We ran DFT-PBEsol on ordered Mg0.5Zn0.5S0.75Te0.25 (space group Amm2, No. 38) (at 4 GPa) and found that its cell volume per atom is 21.6 Å³/atom.

When RbK2P (space group Fm-3m, No. 225) is calculated with BEEF-vdW, the cell volume per atom is 34.6 Å³/atom.

When ZrNi2Si2 (space group I4/mmm, No. 139) is calculated with PET-OMat-S (machine-learned potential), the cell volume per atom is 13.8 Å³/atom. As measured, it has a volume of 13.61 Å³/atom (diffraction).

When BiSbOS2 (space group P4/nmm, No. 129) is calculated with HSE06+D3(BJ), the cell volume per atom is 19.9 Å³/atom.

We ran HISS on AuGaTe2 (space group I-42d, No. 122) and found that its cell volume per atom is 29.5 Å³/atom.

We ran r2SCAN+D3(BJ) on C3FN (space group P2_1/m, No. 11) (remark: doubtful: two programs disagree under rVV10) and found that its cell volume per atom is 15.0 Å³/atom.

When HgNO2 (space group P2_1/c, No. 14) is calculated with r2SCAN+D3(BJ), the cell volume per atom is 16.6 Å³/atom.

When MgPt2Sn (space group I4/mmm, No. 139) is calculated with DFT (LDA), the cell volume per atom is 16.3 Å³/atom.

We ran AIREBO (force field) on diamond (C) (-1.2% biaxial strain in the (110) plane) and found that its cell volume per atom is 5.5 Å³/atom. In experiments on unstrained C (Fd-3m), the volume is 5.67 Å³/atom (diffraction).

We ran PET-OMat-S (machine-learned potential) on CrCo2Al (space group I4/mmm, No. 139) and found that its cell volume per atom is 11.6 Å³/atom.

When cubic AlN (space group F-43m, No. 216) (-3% uniaxial strain along [110]) is calculated with HSEsol, the cell volume per atom is 10.1 Å³/atom. In the lab, unstrained AlN (P63mc) shows a volume of 10.43 Å³/atom (diffraction).

We ran DFT (LDA) on B2 TiRu (space group Pm-3m) (-1.5% uniaxial strain along [111]) and found that its cell volume per atom is 13.7 Å³/atom. Measurements on unstrained TiRu (Pm-3m) find a volume of 14.47 Å³/atom (diffraction).

We ran DFT-HSE06 on CuInCl4 (space group I-4, No. 82) (remark: doubtful: it relaxed to a cell whose proportions differ from the given one's by over 8%) and found that its cell volume per atom is 30.1 Å³/atom.

When LiSe (space group Immm, No. 71) is calculated with DFT-PBEsol, the cell volume per atom is 18.8 Å³/atom.

We ran DFT-PBEsol on Pd4Pt4Ag (space group I4/mmm, No. 139) and found that its cell volume per atom is 14.9 Å³/atom.

We ran DFT-r2SCAN on Si3As4 (space group P-43m, No. 215) and found that its cell volume per atom is 21.6 Å³/atom.

When NbIrCo (space group P63/mmc) is calculated with DFT-HSE06, the cell volume per atom is 13.6 Å³/atom.

We ran PET-OMAD-S (machine-learned potential) on In7N3As3Sb (space group Imm2, No. 44) and found that its cell volume per atom is 22.7 Å³/atom.

We ran DFT-HSE06 on NiWO4 (space group P2/c, No. 13) (-3% biaxial strain in the (100) plane) (remark: not the ground state) and found that its cell volume per atom is 10.4 Å³/atom. In the lab, unstrained NiWO4 (P2/c) shows a volume of 10.65 Å³/atom (diffraction).

We ran DFT-r2SCAN on MgCd2Zn3Se6 (space group Pmm2, No. 25) and found that its cell volume per atom is 25.2 Å³/atom.

When Mg2LaHgP3 (space group P6_3/mmc, No. 194) (+1.2% uniaxial strain along [11-20]) is calculated with DFT-PBEsol, the cell volume per atom is 23.6 Å³/atom.

We ran TPSS on Ta6AgSn (space group Pm-3, No. 200) and found that its cell volume per atom is 18.1 Å³/atom.

When Hf2ZnIn (space group P4/mmm, No. 123) is calculated with PET-OMAD-S (machine-learned potential), the cell volume per atom is 19.1 Å³/atom.

When HfTiGe4 (space group Amm2) (+1.2% biaxial strain in the (001) plane) is calculated with DFT-PBEsol, the cell volume per atom is 16.8 Å³/atom.

When TiMo2Al9 (space group Fmmm, No. 69) is calculated with PET-OMAD-S (machine-learned potential), the cell volume per atom is 15.0 Å³/atom.

When Hf2AlB6 (space group P6/mmm, No. 191) is calculated with DFT-r2SCAN, the cell volume per atom is 9.4 Å³/atom.

When Ca2Pd2Zn (space group C2/m) is calculated with PET-OMAD-S (machine-learned potential), the cell volume per atom is 20.6 Å³/atom.

When Hf2ThO3I6 (space group Cm, No. 8) is calculated with r2SCAN+D3(BJ), the cell volume per atom is 25.6 Å³/atom.

When PN2Br5 (space group P1) is calculated with BEEF-vdW, the cell volume per atom is 36.3 Å³/atom.

We ran r2SCAN-L on L12 ZrRh3 (space group Pm-3m, No. 221) (+1.2% biaxial strain in the (111) plane) and found that its cell volume per atom is 15.7 Å³/atom. When unstrained ZrRh3 (Pm-3m) is measured, the volume is 14.68 Å³/atom (diffraction).

We ran DFT-HSE06 on RhPt2Al3 (space group P4/mmm, No. 123) and found that its cell volume per atom is 14.0 Å³/atom.

When Ti5Ru3 (space group P4/mmm, No. 123) is calculated with DFT-PBEsol, the cell volume per atom is 14.6 Å³/atom.